Computed values

At the revPBE level, AlB2-type ScB₂ shows a G (polycrystalline average) of 190 GPa, an orientation-averaged Young's modulus of 424 GPa, a ν (polycrystalline) of 0.117, a c11 of 483 GPa, a c12 of 46.7 GPa and a c13 of 62.5 GPa. In experiments on it, the Young's modulus is 480 GPa (experiment quoted from Levchenko et al.). At the revPBE level, CuSiO₃·H₂O [R3̄] shows a G (polycrystalline average) of 37.1 GPa, an orientation-averaged Young's modulus of 96.6 GPa, a ν (polycrystalline) of 0.303, a c11 of 131 GPa, a c12 of 59.0 GPa and a c13 of 52.4 GPa. According to r²SCAN+D3, trippkeite (CuAs₂O₄) has a G (polycrystalline average) of 17.7 GPa, an orientation-averaged Young's modulus of 46.6 GPa, a ν (polycrystalline) of 0.315, a c11 of 42.9 GPa, a c12 of 36.4 GPa and a c13 of 22.0 GPa. According to revPBE, delafossite PdCoO₂ has a G (polycrystalline average) of 82.1 GPa, an orientation-averaged Young's modulus of 215 GPa, a ν (polycrystalline) of 0.309, a c11 of 286 GPa, a c12 of 106 GPa and a c13 of 119 GPa. According to vdW-DF-cx, rock-salt KF has a G (polycrystalline average) of 17.3 GPa, an orientation-averaged Young's modulus of 43.5 GPa, a ν (polycrystalline) of 0.257, a c11 of 66.4 GPa, a c12 of 11.5 GPa and a c13 of 11.5 GPa. In the lab, KF (Fm-3m) shows a shear modulus of 17 GPa (rocksalt), a Young's modulus of 42.58 GPa (NaCl structure, polycrystal, 298 K, Voigt-Reuss-Hill average of single-crystal constants, from single-crystal elastic constants), a Poisson's ratio of 0.275 (isotropic average of measured elastic constants), a C11 of 64.9 GPa (single crystal, 300 K) and a C12 of 14.6 GPa (single crystal, 300 K). At the r²SCAN+rVV10 level, bromargyrite (AgBr) shows a G (polycrystalline average) of 10.7 GPa, an orientation-averaged Young's modulus of 30.1 GPa, a ν (polycrystalline) of 0.400, a c11 of 77.3 GPa, a c12 of 36.8 GPa and a c13 of 36.8 GPa. Experimentally, AgBr (Fm-3m) has a shear modulus of 8.8 GPa, a Young's modulus of 24.7 GPa, a Poisson's ratio of 0.398 (rock salt, 298 K, Hill average of single-crystal constants, ultrasonic pulse), a C11 of 56 GPa (NaCl structure) and a C12 of 33 GPa (rock-salt, single crystal, 300 K). At the DFT-PBE level, Cr2AlC MAX phase [P63/mmc] shows a G (polycrystalline average) of 132 GPa, an orientation-averaged Young's modulus of 316 GPa, a ν (polycrystalline) of 0.201, a c11 of 348 GPa, a c12 of 70.5 GPa and a c13 of 98.1 GPa. Experiment gives it a shear modulus of 116 GPa (211 MAX phase), a Young's modulus of 288 GPa and a Poisson's ratio of 0.2. At the HSEsol level, B2 ZnTm shows a G (polycrystalline average) of 43.7 GPa, an orientation-averaged Young's modulus of 109 GPa, a ν (polycrystalline) of 0.248, a c11 of 108 GPa, a c12 of 54.4 GPa and a c13 of 54.4 GPa. Measurements on it find a shear modulus of 38.1 GPa (single crystal, 300 K, Hill average of measured single-crystal elastic constants), a Young's modulus of 97 GPa (single crystal, 300 K, Hill average of measured single-crystal elastic constants), a Poisson's ratio of 0.27 (single crystal, 300 K, Hill average of measured single-crystal elastic constants), a C11 of 103 GPa (300 K) and a C12 of 55.2 GPa (at 300 K). According to OFR2, chalcopyrite AgGaSe2 [I-42d] has a G (polycrystalline average) of 16.6 GPa, an orientation-averaged Young's modulus of 45.7 GPa, a ν (polycrystalline) of 0.375, a c11 of 78.6 GPa, a c12 of 53.8 GPa and a c13 of 53.2 GPa. As measured, it has a C11 of 80.1 GPa (inelastic neutron scattering), a C12 of 51.6 GPa (inelastic neutron scattering) and a C13 of 52.6 GPa (inelastic neutron scattering). According to r²SCAN+D4, colquiriite-type AlSrLiF₆ has a G (polycrystalline average) of 32.3 GPa, an orientation-averaged Young's modulus of 83.5 GPa, a ν (polycrystalline) of 0.293, a c11 of 108 GPa, a c12 of 41.7 GPa and a c13 of 50.0 GPa. When AlSrLiF6 (P-31c) is measured, the Young's modulus is 109 GPa (trigonal, 300 K). At the r²SCAN+rVV10 level, brownmillerite Co₂Sr₂O₅ [Ima2] shows a G (polycrystalline average) of 48.7 GPa, an orientation-averaged Young's modulus of 128 GPa, a ν (polycrystalline) of 0.313, a c11 of 161 GPa, a c12 of 95.3 GPa and a c13 of 78.6 GPa. At the AM05 level, AlTi4N3 [P63/mmc] shows a G (polycrystalline average) of 162 GPa, an orientation-averaged Young's modulus of 389 GPa, a ν (polycrystalline) of 0.195, a c11 of 435 GPa, a c12 of 110 GPa and a c13 of 109 GPa. Measurements on AlTi4N3 (P63/mmc) find a shear modulus of 127 GPa (polycrystal, less than 1 vol% TiN), a Young's modulus of 310 GPa (polycrystal, 295 K, ultrasonic pulse-echo) and a Poisson's ratio of 0.22 (polycrystal, 295 K, ultrasonic pulse-echo).